| Formula | Space group | System | expt. | Theory | Remark | Result |
|---|---|---|---|---|---|---|
| AgRuScY | P4mm | (110)-oriented surface, 9.3 Å film | - | TASK | doubtful | DOS near E$_{F}$ (about ±0.2 eV) 0.601 states/eV per atom |
| W2Ir5Pt | Amm2 | Ag substituting for Ir (site 2 of 3), 1 in 20 | - | OFR2 | doubtful: it includes the strain energy of another functional's geometry | ΔE$_{sub}$ 1.83 eV |
| W2Mo | I4/mmm | (001) surface, 9.4 Å film | - | HSE03 | - | electron work function 4.08 eV |
| CsVO3 | Pbcm | (010) surface, 6.1 Å film | - | LDA | - | valence band maximum below the vacuum level 6.00 eV |
| Li$_{16}$AuCu$_{3}$ | I4/m | - | - | MACE-MPA-0 (machine-learned potential) | - | volume 16.4 Å³ per atom |
| CoLaSr | Cmcm | (001)-oriented surface, 9.8 Å film | - | r2SCAN+SOC | - | electron work function 2.19 eV |
| Sn$_{2}$Pb$_{2}$S$_{3}$Te | P$\bar{1}$ | - | - | PBEsol | doubtful: it relaxed to a cell whose proportions differ from the given one's by over 8% | volume 26.3 Å³ per atom |
| Ti$_{2}$Zr$_{3}$Mg | P4/mmm | Ag-on-Mg substitution, 1 in 4 | - | r2SCAN | - | unit-cell parameter a 3.050 angstrom; c-axis length 13.47 angstrom; average bond length at the dopant site (12 nearest neighbors) 3.203 angstrom; lattice volume change on a per-atom basis -1.766 % |
| In$_{4}$AuTi$_{5}$ | P4/mmm | neutral interstitial H atom, 40-atom cell | - | optB88-vdW | - | DOS near E$_{F}$ (about ±0.4 eV) 0.886 states/eV per atom |
| BaGe$_{7}$P$_{12}$ | R$\bar{3}$ | - | - | SCAN+rVV10 | doubtful: it includes the strain energy of another functional's geometry | formation energy -0.21 eV per atom |
| FeSbTe | P2$_{1}$/c | (001)-oriented surface, 5.9 Å film | - | LDA | doubtful: it includes the strain energy of another functional's geometry | E$_{surf}$ 1.06 J/m^2 |
| PbSnBaTe$_{3}$ | C2/m | - | - | HSE06 | doubtful: it includes the strain energy of another functional's geometry | mixing enthalpy with respect to P$\bar{3}$m1 BaPb$_{2}$Te$_{3}$ and P$\bar{3}$m1 BaSn$_{2}$Te$_{3}$ 1.204 meV atom⁻¹ |
| V4Al5 | I4/mmm | (001) surface, 3.5 Å film | - | HSE06 | doubtful: it includes the strain energy of another functional's geometry | E$_{surf}$ 1.98 J/m^2 |
| Pt$_{2}$Ta | I4/mmm | (110)-oriented surface, 9.5 Å film | - | PBEsol | - | DOS near E$_{F}$ (about ±0.2 eV) 0.544 states/eV per atom |
| monoclinic Au1 Cl2 K1(100) surface | C2/m, monoclinic | 12.2-Å-thick slab | - | r2SCAN | - | E$_{surf}$ 0.09 J/m^2 |
| Al$_{2}$Si$_{2}$P$_{3}$Br$_{3}$ | P31m | - | - | LDA | - | orientationally averaged effective hole mass (harmonic average) 1.337 m0 |
| NiSbTe | P2$_{1}$3 | - | - | N12 | - | DOS near E$_{F}$ (about ±0.4 eV) 0.492 states/eV per atom |
| Co$_{5}$Rh$_{4}$ | I4/mmm | (100)-oriented surface, 7.7 Å film | - | HISS | doubtful: the run may have ended in a false, metastable or unconverged electronic or spin state | DOS near E$_{F}$ (about ±0.2 eV) 0.244 states/eV per atom; spin polarization near E$_{F}$ -30.82 %; largest on-site spin moment 2.390 Bohr magnetons |
| Hf$_{4}$Se$_{5}$S$_{3}$ | Pm | - | - | r2SCAN+D3(BJ) | - | orientationally averaged effective hole mass (harmonic average) 0.306 m0; Voigt–Reuss–Hill shear modulus 21.28 GPa; E$_{Hill}$ 53.09 GPa; mixing enthalpy with respect to R$\bar{3}$m HfS$_{2}$ and R$\bar{3}$m HfSe$_{2}$ 3.173 meV atom⁻¹; ν$_{H}$ 0.248 |
| NaH3PNO3 | P63 | - | - | HSE06 | - | calculated largest spacing between adjacent energy levels near the Fermi level 7.013 eV; calculated E$_{LUMO}$ − E$_{HOMO}$ 7.013 eV |
| PdTa$_{2}$Se$_{6}$ | C2/m | neutral Ta vacancy, 27-atom cell, from the pure elements | - | HSE06 | doubtful: it includes the strain energy of another functional's geometry | ΔE$_{f}$ 5.81 eV |
| D0c AlPt$_{3}$ | - | W-on-Pt substitution (site 1 of 2), 16.7% W | - | r2SCAN | - | unit-cell parameter a 5.561 angstrom; c-axis length 7.740 angstrom; average bond length at the dopant site (12 nearest neighbors) 2.766 angstrom; lattice volume change on a per-atom basis 1.396 % |
| Ga$_{2}$In$_{3}$AsSb$_{4}$ | Cm | - | - | r2SCAN | - | volume 31.2 Å³ per atom |
| TlFeBr3 | Pnma | - | - | optPBE-vdW | doubtful: it includes the strain energy of another functional's geometry | formation energy -0.87 eV per atom |
| In$_{3}$MnZr | P2/m | - | - | HSE06 | not the ground state | volume 21.6 Å³ per atom |
| scheelite lanthanum niobate | - | - | LaNbO4 (monoclinic fergusonite, C2/c): band gap = 4.35 eV (powder, UV-vis diffuse reflectance) | DD-r2SCANH | - | calculated band gap 6.53 eV |
| monocalcium aluminate | P2$_{1}$/m | vanadium-on-Ca substitution, 1 in 4 | - | HSE06 | - | unit-cell parameter a 5.543 angstrom; length of lattice vector b 3.747 angstrom; c-axis length 7.064 angstrom; average bond length at the dopant site (7 nearest neighbors) 2.357 angstrom; lattice volume change on a per-atom basis -1.007 % |
| La2STe2 | Cmc21 | (010) surface, 8.8 Å film | - | PBEsol | - | E$_{surf}$ 0.74 J/m^2 |
| Rh4Pt5 | I4/mmm | - | - | PBEsol | - | minimum optical phonon frequency ω$_{min}$ at the Γ point (imaginary modes negative) 112.3 1/cm |
| NbRbFr$_{2}$Te$_{4}$ | I$\bar{4}$2m | (100)-oriented surface, 18.4 Å film | - | HSEsol | doubtful: the cells may differ in a second way, such as a distortion that only some of them made, so their differences needn't come from the stated change | valence band maximum below the vacuum level 5.23 eV |
| TaNbCN | P63mc | - | - | r2SCAN | - | DOS near E$_{F}$ (about ±0.4 eV) 0.299 states/eV per atom |
| InBaP | - | (100)-oriented slab, about 8 Å thick (on the ordered crystal's own axes), with Sr for the outermost Ba | - | PBEsol | doubtful | DOS near E$_{F}$ (about ±0.2 eV) 0.312 states/eV per atom |